DFT results

In2Ga2SSe3 (P3m1, No. 156), -1% (0001) biaxial strain; PBE+D3(BJ) (remark: without LO-TO splitting); highest-frequency Γ mode without LO–TO splitting: 298 cm-1
L10 TiGa; GGA-PBE (remark: without LO-TO splitting); highest-frequency Γ mode without LO–TO splitting: 259 cm-1
theta-alumina, [010] axis strained uniaxially by -0.8%; LDA; directionally averaged hole effective mass (harmonic mean): 3.810 m₀; strain energy: 0.737 meV per atom; tension-positive uniaxial stress: -2.952 GPa
InGaO3 II, -1% (0001) biaxial strain; GGA-PBEsol; cell length a: 3.295 Å; c: 12.18 Å; D_calc: 6.743 g/cm3; ⟨dNN⟩: 1.987 Å; smallest first-neighbour distance of indium: 2.184 Å; longest In–neighbour distance in the first coordination sphere: 2.184 Å [experiment: unstrained InGaO3 (P63/mmc): a = 3.31, c = 12.039 Å (diffraction)]